GGA-PBEsol run on Co1 Cu1 Nb1 (Imma, no. 74) finished: net spin moment = 0.08 μ_B/atom
r²SCAN run on Fe3 Mn1 O7 Sn1 (P63, no. 173) finished: net spin moment = 0.00 μ_B/atom
PBE+U run on Ag5 Cr2 O6 (P-31m, no. 162) finished: net spin moment = 0.39 μ_B/atom
r²SCAN run on Al2 Co1 Mn1 (P4/mmm, no. 123) (remark: doubtful) finished: net spin moment = 0.44 μ_B/atom
r²SCAN run on Co1 Rh1 (R-3m, no. 166) finished: net spin moment = 1.38 μ_B/atom
GGA-PBE run on Ag2 Cd9 Co2 (Fmm2, no. 42) finished: net spin moment = 0.25 μ_B/atom
GGA-PBEsol run on Cr1 N2 Ta1 (P4/mmm, no. 123), +1.5% biaxial strain in the (001) plane finished: net spin moment = 0.60 μ_B/atom
GGA-PBEsol run on F6 K1 Rb1 Rh1 (F-43m, no. 216), +1.5% uniaxial strain along [001] finished: net spin moment = 0.11 μ_B/atom
GGA-PBEsol run on C1 Cr1 N1 Ti1 (Pm, no. 6) finished: net spin moment = 0.00 μ_B/atom
r2SCAN+rVV10 run on L10 NiFe finished: net spin moment = 1.76 μ_B/atom; vs experimental value: Fe0.5Ni0.5 (alloy, Fm-3m): saturation moment per atom 1.69 μB (experimental value quoted from Swartzendruber et al.)
LDA run on BaSrTiRuO6 (P4mm), -2.25% biaxial strain in the (110) plane (remark: doubtful) finished: net spin moment = 0.00 μ_B/atom
TPSS run on Cr1 Lu2 O6 V1 (P4/mmm, no. 123) finished: net spin moment = 0.47 μ_B/atom
GGA-PBE run on Ce1 Cu2 La1 Sn2 (P-3m1, no. 164) finished: net spin moment = 0.15 μ_B/atom
SCAN run on rocksalt terbium arsenide finished: net spin moment = 3.00 μ_B/atom
r2SCAN+rVV10 run on Cr1 Mo3 N4 (C2/m, no. 12) finished: net spin moment = 0.00 μ_B/atom
PBE+U run on Co2 Ga3 Li1 O8 (Pmna, no. 53) finished: net spin moment = 0.00 μ_B/atom
HSE run on LaVTe4 (P2/m) finished: net spin moment = 0.30 μ_B/atom
GGA-PBE run on Cd1 Cu3 Mg2 O6 (P3m1, no. 156) (remark: doubtful) finished: net spin moment = 0.25 μ_B/atom
r2SCAN+rVV10 run on C1 Cr3 N3 Ru1 (P3m1, no. 156), on the lattice of Mo3RuCN3 finished: net spin moment = 0.57 μ_B/atom
LDA run on As3 In3 V2 (R32, no. 155) finished: net spin moment = 0.54 μ_B/atom
TPSS run on Pt1 Re1 Se4 (P3m1, no. 156) finished: net spin moment = 0.15 μ_B/atom
LDA run on MnCoPtPd (Pmmm), on the lattice of MnCoPtNi finished: net spin moment = 1.16 μ_B/atom
LAK run on Bi2 Fe1 Mn1 O6 (R3, no. 146), +3% biaxial strain in the (0001) plane finished: net spin moment = 0.75 μ_B/atom
GGA-PBE run on Co2 Fe1 Mn1 Ni2 Pt2 (P4/mmm, no. 123) finished: net spin moment = 1.38 μ_B/atom
GGA-PBEsol run on Ag1 Au2 Co1 Sn4 (P2/m, no. 10), +1% uniaxial strain along [010], other dimensions held finished: net spin moment = 0.05 μ_B/atom
rev-vdW-DF2 run on CrGeTe3 (chromium germanium telluride) (R-3, no. 148), on the lattice of CrSiTe3 finished: net spin moment = 0.60 μ_B/atom; vs experimental value: unstrained CrGeTe3 (layered van der Waals honeycomb, R-3): saturation moment per atom 0.6 μB (single crystal, 2 K, isothermal magnetization)
PBE+D3(BJ) run on 1T-vanadium diselenide, on the lattice of PtSe2 finished: net spin moment = 0.44 μ_B/atom
PBE+U run on F12 Mn3 Rb1 (I4/m, no. 87) finished: net spin moment = 0.62 μ_B/atom
revPBE run on FeSi (P213), on the lattice of OsSi finished: net spin moment = 0.55 μ_B/atom; vs experimental value: unstrained FeSi (phase not stated): saturation moment per atom 0.1 μB (5 K, disordered alloy, per Fe atom, magnetisation measurements)
LDA run on O4 Ta1 V1 (I41md, no. 109), -1% biaxial strain in the (001) plane finished: net spin moment = 0.33 μ_B/atom
LDA run on CdI2-type iron(II) iodide finished: net spin moment = 1.33 μ_B/atom
GGA-PBE run on CdCu2O3 (P3m1) finished: net spin moment = 0.20 μ_B/atom